First-principles data

When chalcopyrite ZnGeP2 (I-42d) (+1% uniaxial strain along [110]) is calculated with DFT-HSE06, the theoretical smallest direct gap is 2.018 eV, the energy relative to the unstrained cell is 0.846 meV/atom and the uniaxial stress, positive in tension is 1.361 GPa. In experiments on unstrained ZnGeP2 (I-42d), the smallest direct gap is 2.34 eV (300 K, reflectance spectra).
When PbSrOSe2 (Pnma) is calculated with DFT-HSE06 (remark: doubtful: the gap is so narrow that the bands may be crossed or inverted), the theoretical smallest direct gap is 0.090 eV.
When β-TaNO (P21/c) (+0.75% shear strain between [001] and [010]) is calculated with r²SCAN0, the theoretical smallest direct gap is 4.406 eV. Experiment gives unstrained TaNO (P21/c) a smallest direct gap of 2.67 eV (powder, optical).
We ran SCAN on CaHfCl6 (R-3) and found that its theoretical smallest direct gap is 4.598 eV.